baddeleyite-type TiO2 in P21/c was studied in r²SCAN+rVV10, where its ΔE<sub>f</sub> equals -3.35 eV/atom. When TiO2 (tetragonal (γ)) is measured, the formation enthalpy is -944 kJ/mol (298 K).
Within r2SCAN, Zn<sub>3</sub>Na<sub>2</sub>RbAs<sub>3</sub> in P4/nmm, #129 is found to have a ΔE<sub>f</sub> of -0.53 eV/atom.
Within r2SCAN, SnBa<sub>2</sub>Sb<sub>2</sub>S<sub>6</sub> in P-3, #147 is found to have a ΔE<sub>f</sub> of -1.11 eV/atom.
AlInF<sub>4</sub> in P3<sub>2</sub>21, #154 was studied in PBE, where its ΔE<sub>f</sub> equals -2.86 eV/atom.
OsReTa in Ama2, #40 was studied in PBE, where its ΔE<sub>f</sub> equals 0.02 eV/atom.
Mn2OF2 in C2/c was studied in r²SCAN+U, where its ΔE<sub>f</sub> equals -2.50 eV/atom.
Within HSE06, HfZrI4 in Pm is found to have a ΔE<sub>f</sub> of -0.95 eV/atom.
niobium oxyphosphate in P4/n, #85 was studied in r2SCAN, where its ΔE<sub>f</sub> equals -2.69 eV/atom.
MgPd2Ga in Fm-3m was studied in PBE, where its ΔE<sub>f</sub> equals -0.70 eV/atom.
Within optB86b-vdW, ruthenium ditelluride in Pa-3, #205 is found to have a ΔE<sub>f</sub> of -0.31 eV/atom. In experiments on RuTe2 (Pa-3), the formation enthalpy is -121.1 kJ/mol (powder, 298.15 K, Knudsen effusion mass spectrometry at 860-1030 K).
Within r²SCAN+rVV10, Ba<sub>2</sub>Ge in Pnma, #62 is found to have a ΔE<sub>f</sub> of -0.66 eV/atom.
PdRb<sub>2</sub>Po<sub>2</sub> in Immm, #71 was studied in HSE06, where its ΔE<sub>f</sub> equals -0.81 eV/atom.
Be<sub>2</sub>ZnSe<sub>3</sub> in Cmc2<sub>1</sub>, #36 was studied in r2SCAN, where its ΔE<sub>f</sub> equals -0.90 eV/atom.
CuPbO<sub>2</sub> in Imma, #74 was studied in HSE06, where its ΔE<sub>f</sub> equals -0.84 eV/atom.
AlNaCs<sub>2</sub>Br<sub>6</sub> in Fm-3m, #225 was studied in HSE06, where its ΔE<sub>f</sub> equals -1.64 eV/atom.
MgV6Sn6 in P6/mmm was studied in r2SCAN, where its ΔE<sub>f</sub> equals -0.08 eV/atom.
Within r2SCAN, antiperovskite AlLu<sub>3</sub>C is found to have a ΔE<sub>f</sub> of -0.58 eV/atom.
Within r2SCAN, Fe<sub>6</sub>ZrGe<sub>6</sub> in P6/mmm, #191 is found to have a ΔE<sub>f</sub> of -0.21 eV/atom.
Within HSE06, Na2ZnSiO4 in Pc is found to have a ΔE<sub>f</sub> of -2.23 eV/atom.
Within r2SCAN, CoFe<sub>3</sub>Zr<sub>2</sub> in R-3m, #166 is found to have a ΔE<sub>f</sub> of -0.20 eV/atom.
Sc<sub>3</sub>SbI<sub>6</sub> in Cm, #8 was studied in rev-vdW-DF2, where its ΔE<sub>f</sub> equals -1.16 eV/atom.
Within r2SCAN, CdSrLi<sub>2</sub>N<sub>2</sub> in R-3m, #166 is found to have a ΔE<sub>f</sub> of -0.35 eV/atom.
Mg3SiTe in P4/nmm was studied in r2SCAN, where its ΔE<sub>f</sub> equals -0.49 eV/atom.
Co4NiZn in Amm2 was studied in r2SCAN, where its ΔE<sub>f</sub> equals 0.02 eV/atom.
CdNaSbS<sub>3</sub> in C2/c, #15 was studied in r2SCAN, where its ΔE<sub>f</sub> equals -0.80 eV/atom.
AuSrSi in P-6m2, #187 was studied in PBE, where its ΔE<sub>f</sub> equals -0.64 eV/atom.
Within r2SCAN, Mn10Ir16P3 in I4/mmm is found to have a ΔE<sub>f</sub> of -0.45 eV/atom.
Within r²SCAN+U, Ni<sub>2</sub>RbCsF<sub>6</sub> in P4/mmm, #123 is found to have a ΔE<sub>f</sub> of -2.61 eV/atom.
Pb<sub>3</sub>Cs<sub>2</sub>S<sub>4</sub> in Ibam, #72 was studied in PBE, where its ΔE<sub>f</sub> equals -0.71 eV/atom.
GaRh<sub>4</sub>Co<sub>3</sub> in Im-3m, #229 was studied in PBE, where its ΔE<sub>f</sub> equals -0.05 eV/atom.
AgCsSiCl<sub>6</sub> in P-1, #2 was studied in r²SCAN+rVV10, where its ΔE<sub>f</sub> equals -1.49 eV/atom.
Within PBE, CuIrNdGe<sub>2</sub> in P4/nmm, #129 is found to have a ΔE<sub>f</sub> of -0.63 eV/atom.